Calculated properties

Crystal, Space group, System, observed, Method, Remark, Result
clausthalite (lead selenide), -, -, "smallest direct gap 0.29 eV (rocksalt, 300 K)", HSE06 hybrid DFT, -, calculated minimum vertical band gap 0.660 eV
MgH2, Pnma, -, "MgH2 (rutile, P42/mnm): density 1.419 g/cm³ (X-ray)", r2SCAN meta-GGA, -, crystallographic density D_x 1.788 g cm⁻³; average nearest-neighbour interatomic distance 1.983 Å; unit-cell edge length a 5.239 Å; b-axis lattice constant 3.119 Å; unit cell dimension c 5.985 Å; shortest Mg–X distance (X any atom) 1.974 Å
tetragonal Re2FeB2, P4/mbm, -, -, SevenNet-0 (machine-learned potential), doubtful: it relaxed to a cell whose proportions differ from the given one's by over 8%, elastic stiffness c44 52.88 GPa; ν_H 0.423; longitudinal wave velocity of the polycrystalline aggregate 6.665 km/s; shear sound speed (polycrystalline) 2.429 km/s; θ_D^el 381.1 K
double perovskite La2CrFeO6, R-3, -, -, r2SCAN meta-GGA, -, total magnetic moment per atom 0.20 μ_B/atom
cubic ordered Cd0.25Zn0.75O, P-43m, -, -, DFT-LDA, -, cell volume per atom 12.4 Å3/atom
orthorhombic Hf2NiCu, Amm2, -, -, PET-OMat-S (machine-learned potential), -, lowest Γ-point phonon frequency excluding acoustic modes (imaginary reported as negative) 94.27 cm⁻¹
monoclinic AlScInN3, C2/c, "C2 configuration, 71% heteroatomic pairs", -, PET-OMat-S (machine-learned potential), -, bulk modulus B_0 197 GPa
GeSb2Se4, -, "free-standing 2D crystal, -1.6% in-plane biaxial strain", -, vdW-DF-cx, doubtful, conduction band minimum below the vacuum level 4.44 eV
tetragonal Bi2CoNiO6, P4mm, -, -, rev-vdW-DF2, -, DOS within ~0.2 eV of E_F 0.464 states/eV per atom; spin polarization near the Fermi level -39.64 %; maximum atom-resolved spin moment 0.755 Bohr magnetons
hexagonal Y2VAs2O2, P-6m2, at a pressure of 2.5 GPa, -, DFT (PBEsol), -, calculated electronic band gap 0.00 eV
RbCuAlN2, P-4m2, -, -, PW91, doubtful: it includes the strain energy of another functional's geometry, formation energy from the elements -0.27 eV per atom
RbScTiO4, I4mm, -, -, DFT (PBE), -, directionally averaged hole effective mass (harmonic mean) 3.839 m0
hexagonal Hf6AlBSb, P-6, -, -, DFT (PBE), -, cell volume per atom 19.5 Å3/atom
rhombohedral ordered Zr0.5Ti0.5N, R-3m, under biaxial strain of -1% in the (0001) plane, -, DFT (PBEsol), -, strain along the (0001) plane normal 0.842 %
monoclinic Fe2PtNi, P2/m, +3% [010] uniaxial strain, -, DFT (PBEsol), -, calculated electronic band gap 0.00 eV
tetragonal SRO, I4/mcm, +1.2% [100] uniaxial strain, unstrained SrRuO3 (Pnma): volume 12.08 Å³/atom (diffraction), SevenNet-0 (machine-learned potential), -, cell volume per atom 12.6 Å3/atom